- PtHf₃S₈ in #164: HSE06+D3(BJ) calculated direct band gap 2.255 eV
- CuLaCa₂Se₄ in #65: r²SCAN+D3(BJ) calculated direct band gap 1.652 eV
- ScCuSe₂ in #156: HSE06 calculated direct band gap 2.258 eV, harmonic average of the effective mass of holes over crystal directions 0.328 m_0
- C₆H₉N₃S₂ in #4: HSE06+D3(BJ) calculated direct band gap 2.765 eV, harmonic average of the effective mass of holes over crystal directions 2.386 m_0
- α-MoO3 in Pnma, -0.8% biaxial strain in the (100) plane: DSH calculated direct band gap 4.771 eV; vs expt.: MoO3 (orthorhombic alpha-MoO3, Pnma): smallest direct gap 3.2 eV (nanostructure, diffuse reflectance spectroscopy)
- PbLa₂I₂ in #166, -0.5% biaxial strain in the (001) plane: M05-2X calculated direct band gap 3.032 eV, median photon energy hν for optical transitions 6.032 eV
- Al₂In₃P₅ in #160: r²SCAN calculated direct band gap 1.821 eV; vs expt.: Al2In3P5 (alloy, P63mc): band gap 2.23 eV (nanostructure, 300 K, photoluminescence)
- NbScSr₂O₆ in #87: HSE06 calculated direct band gap 4.539 eV
- Pb2LaBiO6 in C2/m: GW (G0W0 from r²SCAN) calculated direct band gap 3.010 eV
- Ba₄SbAsBr₂ in #119, on the lattice of Sr4SbAsBr2: HSE06 calculated direct band gap 0.715 eV
- InSc₅N₆ in #123, -3% biaxial strain in the (001) plane, other dimensions held: HSEsol calculated direct band gap 0.973 eV
- Sn₃Hf₂S₆Se₄ in #156: HSE06+D3 calculated direct band gap 2.026 eV, harmonic average of the effective mass of holes over crystal directions 0.332 m_0